Simulation summary

We ran r²SCAN+rVV10 on LaMnOTe (P2_1/m) and found that its volume is 20.8 Å³/atom. When PbGeTeS (R3m) is calculated with GGA-PBE, the volume is 28.1 Å³/atom. When LiMn2P2 (I4/mmm) is calculated with r²SCAN, the volume is 15.6 Å³/atom. When spinel Cu2GeO4 (I4_1/amd) is calculated with GGA-PBEsol, the volume is 10.9 Å³/atom. We ran GGA-PBE on Cs4RbMnS4 (I222) and found that its volume is 40.3 Å³/atom. When BaPtCl6 (barium hexachloroplatinate(IV)) (P6_3/m) is calculated with r²SCAN+rVV10, the volume is 27.1 Å³/atom. When LiFe2SbO6 (Fdd2) is calculated with r²SCAN+U, the volume is 10.9 Å³/atom. When MgHgBr2 (P-3m1) is calculated with r²SCAN+rVV10, the volume is 29.0 Å³/atom. We ran r²SCAN on NiSO4 (nickelous sulfate) (Cmcm) and found that its volume is 10.6 Å³/atom. When NiSO4 (Cmcm) is measured, the volume is 10.68 Å³/atom (diffraction). We ran r²SCAN on Ba2AgWO6 (I4/m) and found that its volume is 14.6 Å³/atom. We ran r²SCAN on La3MnO3NTe (P4/nmm) and found that its volume is 19.5 Å³/atom. When Ag4Ni3MnO8 (R-3m) is calculated with r²SCAN, the volume is 11.5 Å³/atom.